First-principles data

Within TPSS, PbGeSi4N8 [R3m] is found to have a theoretical min. direct gap of 1.099 eV.
Within PBE+D3, BiSbSeTe2 [Cm] ((001) in-plane biaxial strain of +4.5%) is found to have a theoretical min. direct gap of 0.326 eV.
Experiment gives unstrained NbLaO4 (monoclinic fergusonite, C2/c) a band gap of 4.35 eV (powder, UV-vis diffuse reflectance). Within revPBE, NbLaO4 [P-4m2] (at the lattice parameters of YNbO4) is found to have a theoretical min. direct gap of 1.315 eV.
In experiments on MgZnO2 (alloy, P63mc), the band gap is 4.5 eV (film). MgZnO2 [C2/m] (+3% uniaxial strain along [010]) was studied in PBEsol+D3(BJ), where its theoretical min. direct gap equals 1.802 eV.
Within HSE06@PBE, Hf2BiKO6 [Fm-3m] is found to have a theoretical min. direct gap of 2.297 eV.
Within HSEsol, Zr3Si3N8 [P-6] is found to have a theoretical min. direct gap of 3.222 eV.
GeZnO2 [P3m1] was studied in HSE06, where its theoretical min. direct gap equals 1.634 eV.
Within PBE0@PBE, WAu2S4 [P-42m] (ε_[110] = +3%, uniaxial) is found to have a theoretical min. direct gap of 2.387 eV.
Experimentally, MoSe1.5Te0.5 (alloy, P63/mmc) has an optical gap of 1.42 eV (1 layer, photoluminescence peak). ordered MoSe1.5Te0.5 [P3m1] ((0001) in-plane biaxial strain of -0.5%) was studied in GW (G₀W₀@PBE), where its theoretical min. direct gap equals 1.533 eV.
TiSi2O6 [C2] was studied in LAK, where its theoretical min. direct gap equals 4.882 eV.
Experimentally, BN (hexagonal (layered), P63/mmc) has a smallest direct gap of 6.42 eV (film, 300 K, photocurrent excitation spectroscopy). w-BN [P63mc] (at 8 GPa) was studied in LDA, where its theoretical min. direct gap equals 8.355 eV.
TiSiC2 [P63mc] (on the lattice of HfSiC2) was studied in PBEsol, where its theoretical min. direct gap equals 1.198 eV.
As measured, ZrO2 (monoclinic, P21/c) has a smallest direct gap of 5.3 eV (electron energy loss spectroscopy). anatase-type ZrO2 [I41/amd] was studied in GW (G₀W₀@PBE), where its theoretical min. direct gap equals 5.801 eV.
InScYN3 [I4mm] ((100) in-plane biaxial strain of +2%) was studied in HSE03, where its theoretical min. direct gap equals 1.474 eV.
Within HSE06@PBE, Cs2AgSbBr6 double perovskite [Fm-3m] (-3% biaxial strain in the (001) plane) is found to have a theoretical min. direct gap of 2.643 eV.
Within HSE06, HfMgSc2O6 [R-3] (under 3 GPa) is found to have a theoretical min. direct gap of 6.395 eV.
When Cd0.25Zn0.75S (alloy, P63mc) is measured, the band gap is 3.2 eV (film, optical absorption). CdZn3S4 [P3m1] (on the lattice of MgZn3S4) was studied in LDA, where its theoretical min. direct gap equals 1.603 eV.
Within HSE06, AgVO3 [Fd-3m] is found to have a theoretical min. direct gap of 2.269 eV.
Ga2InN3 [I-4m2] ((001) in-plane biaxial strain of +1%) was studied in GW (G₀W₀@PBE), where its theoretical min. direct gap equals 1.373 eV.
ordered Cs0.5Li0.5TaO3 [Amm2] (at the lattice parameters of RbLiTa2O6) was studied in PBE, where its theoretical min. direct gap equals 2.921 eV.
When W0.5Mo0.5S2 (alloy, 2H, P63/mmc) is measured, the smallest direct gap is 1.94 eV (80 K, reflectance spectroscopy). ordered W0.5Mo0.5S2 [P-6m2] was studied in LDA (VWN), where its theoretical min. direct gap equals 1.551 eV.
Measurements on Ru2Si3 (P-4c2) find a band gap of 0.44 eV (tetragonal (high-temperature), high-temperature phase, from resistivity, resistivity vs temperature). Within HSE06@PBE, tetragonal Ru2Si3 is found to have a theoretical min. direct gap of 0.797 eV.
In experiments on unstrained ZrBaS3 (Pnma), the band gap is 1.92 eV (single crystal, 295 K, band-to-band photoluminescence). Within HSE06@PBE, perovskite ZrBaS3 [Pnma] ((010) in-plane biaxial strain of -4.5%) is found to have a theoretical min. direct gap of 1.542 eV.
Within PBE, Pb4GeSeTe4 [R3m] (+1.6% biaxial strain in the (0001) plane, other dimensions held) is found to have a theoretical min. direct gap of 0.489 eV.